Simulation summary

Task: estimate the r2SCAN result for Rb3VO4 (rubidium orthovanadate) (space group Pmmn).
Answer: formation energy -2.3 eV per atom

Task: estimate the r2SCAN result for L21 Ni2NbSn.
Answer: formation energy -0.2 eV per atom

Q: What does r2SCAN+rVV10 give for Rb3TlCl4 (space group Im-3m)?
A: The formation energy is -2.0 eV per atom.

Q: What does r2SCAN give for InAlO3 (space group P63/mmc)?
A: The formation energy is -2.5 eV per atom.

Task: estimate the PBE result for Ti2Cd (space group I4/mmm).
Answer: formation energy -0.1 eV per atom

Q: What does r2SCAN+rVV10 give for Ti3Au2C2 (space group R-3m)?
A: The formation energy is -0.8 eV per atom.

Task: estimate the r2SCAN result for Ir5Ga4Sn2 (space group P4/mmm).
Answer: formation energy -0.3 eV per atom

Task: estimate the vdW-DF3-opt2 result for La2PCl2 (space group R-3m).
Answer: formation energy -2.1 eV per atom

Q: What does r2SCAN give for TlCu5Se3 (space group P4/mmm)?
A: The formation energy is -0.1 eV per atom.

Q: What does r2SCAN give for AcRu2C2 (space group Fddd)?
A: The formation energy is -0.1 eV per atom.

Task: estimate the r2SCAN+rVV10 result for K2MgTe2 (space group Ibam).
Answer: formation energy -1.2 eV per atom

Q: What does r2SCAN give for PdIn (space group Pm-3m)?
A: The formation energy is -0.6 eV per atom.
In experiments on it, the formation enthalpy is -122.8 kJ/mol (powder, 320 K, liquid-tin solution calorimetry).

Q: What does r2SCAN give for CaZn26OS26 (space group P1)?
A: The formation energy is -1.0 eV per atom.

Task: estimate the HSE06+D3 result for AsI3 (arsenic triiodide) (space group R-3).
Answer: formation energy -0.2 eV per atom
When AsI3 (R-3) is measured, the formation enthalpy is -58.2 kJ/mol (D0_5, trigonal, 298 K).

Q: What does r2SCAN give for Y6Mg7Ga8O28 (space group P-1)?
A: The formation energy is -2.9 eV per atom.

Q: What does PBE give for BaAgGe (space group P63/mmc)?
A: The formation energy is -0.4 eV per atom.